First-principles data

crystal  symmetry  observed  functional  volume per atom [Å³ per atom]
NaLuO2  R-3m  -  DFT (PBE)  13.5
monoclinic SnPtS$_{4}$  P2/m  -  rev-vdW-DF2  20.7
orthorhombic Pb$_{2}$ZrTiO$_{6}$  Amm2  -  DFT (PBE)  14.1
cinnabar HgTe  P3121  HgTe (F-43m): volume 34.01 Å³/atom (diffraction)  DFT (PBEsol)  29.9
hexagonal BAs  P6$_{3}$/mmc  BAs (F-43m): volume 13.63 Å³/atom (diffraction)  rev-vdW-DF2  18.2
tetragonal ZrPtGe  P4/nmm  ZrPtGe (Pnma): volume 16.91 Å³/atom (295 K, diffraction)  DFT (PBEsol)  20.5
B20 CoSi  -  -  GFN1-xTB (tight binding)  11.5
cubic TiNi$_{2}$Al  Fm-3m  -  WC  12.5